Computed values

Task: estimate the DFT-r2SCAN result for HgBr in I4/mmm.
Answer: directional harmonic mean hole mass ⟨1/m_h*⟩⁻¹ 0.721 m0

In the lab, Cu2ZnSnSe4 (I-42m) shows a volume of 22.93 Å³/atom (diffraction).
Q: What does PET-OMAD-S (machine-learned potential) give for kesterite Cu₂ZnSnSe₄ in I4̄?
A: The cell volume per atom is 22.6 Å³/atom.

Task: estimate the SevenNet-0 (machine-learned potential) result for trigonal RhCo in P3̄m1 (uniaxial [112̄0] strain of +1%, laterally clamped).
Answer: strain energy 1.271 meV atom⁻¹ and σ_uniaxial (tensile > 0) 3.139 GPa

Task: estimate the PET-OMAD-S (machine-learned potential) result for Mg3P in Pm-3m.
Answer: minimum optical phonon frequency ω_min at the Γ point (imaginary modes negative) 69.81 cm-1